DFT results

strained cells' levels (r²SCAN, without spin-orbit coupling) gives BeCdSn₂P₄ (I-4, no. 82) a hole deformation potential Ξ_h of 2.0 eV.

DFT-r2SCAN predicts that MgHgZn₂Se₄ (I-42m, no. 121) has a high-frequency dielectric constant ε_∞ (r2SCAN) of 6.52.

DFT-HSE06 gives orthorhombic Sr₂ScGaO₅ a calculated E_gap of 4.53 eV.

DFT-r2SCAN predicts that the (113) surface of SmAuSb2 (P4/nmm) has a work function Φ of 4.17 eV.

r²SCAN+rVV10 gives AgMg2GaS4 (I-42m) a shear modulus of elasticity of 20 GPa and a Young's modulus (Y) of 55 GPa.

DD-r²SCANH predicts that Nd₂CdO₂Se₂ (P4₂/nmc, no. 137) (remark: 4f levels left out) has a bandgap difference (lowest direct − fundamental, DD-r2SCANH) of 0.00 eV.

the Boltzmann equation for a metal (on r²SCAN's electron-phonon coupling, with PBEsol's spin-orbit correction) gives Sc₄SbTe₄ (C2/m, no. 12) an electron λ_mfp (300 K, r2SCAN, any SOC correction applied) of 9.7 nm, a r2SCAN electron-phonon resistivity at 300 K, SOC-corrected where applicable of 35.63 micro-ohm cm, a ρ(300 K) for 8 nm × 8 nm wire (r2SCAN, SOC-corrected where applicable) of 62.9 micro-ohm cm, an electron Drude lifetime τ_D at T = 300 K from r2SCAN, with spin–orbit correction if any of 19.1 fs, a ratio of the resistivity along the least conductive direction to that along the most conductive of 1.56 and an intrinsic (phonon-limited) resistivity along the easy transport direction at 300 K of 30.37 micro-ohm cm.

DFT-r2SCAN predicts that YRh₂Si (P6₃/mmc, no. 194) has a density of 8.11 g cm⁻³, an energy above the lowest-energy combination of other phases of 21 meV/atom, an E_coh of 5.99 eV per atom and a DOS at the Fermi level of 0.34 per eV per atom.

r²SCAN+U predicts that ZnNiSi2O6 (C2/c) has a shear modulus of elasticity of 63 GPa and a Young's modulus (Y) of 158 GPa.

DFT-r2SCAN predicts that Cs₂MnTe₂ (Ibam, no. 72) (remark: without scattering by spins) has a BTE-calculated LTC along the a axis at 300 K using r2SCAN of 0.48 W/m·K, a κ_L along b at 300 K (r2SCAN, phonon BTE) of 0.40 W/m·K, a phonon thermal conductivity along the c axis at 300 K from r2SCAN Boltzmann transport calculations of 1.02 W/m·K, a lattice contribution to the thermal conductivity at 300 K (directional average, single isotope per element, r2SCAN + BTE) of 0.64 W/m·K and a highest principal lattice thermal conductivity (LTC) at 300 K from an r2SCAN phonon BTE calculation of 1.02 W/m·K.

r²SCAN+rVV10 gives α-stannous oxide (P4/nmm, no. 129) a bulk modulus B_0 of 46 GPa. As measured, it has a bulk modulus of 35 GPa (powder, energy-dispersive X-ray diffraction under pressure).

DFT-r2SCAN predicts that T2-phase Nb₅GeB₂ has an enthalpy of formation of -0.67 eV per atom.

DFT-r2SCAN gives Al₂Ge₂O₇ (C2/c, no. 15) a density of 4.10 g cm⁻³, an energy above the lowest-energy combination of other phases of 28 meV/atom and an E_coh of 5.64 eV per atom.

r²SCAN+rVV10 predicts that Bi3ScO6 (R-3) has a net magnetic moment μ of 0.00 μB per atom.

DFT-r2SCAN predicts that Sr₂LuRuO₆ double perovskite has a phonon mean-free-path at a normalised accumulated thermal conductivity of 0.5 at 300 K (Peierls–Boltzmann equation, r²SCAN) of 23.0 nm and a fractional four-phonon contribution to the inverse lifetime of heat-carrying phonons at 300 K from Boltzmann transport theory at the r2SCAN level of 9.4 %.

DFT-r2SCAN gives HfZrW₄ (F-43m, no. 216) a volume of 18.3 Å³ per atom.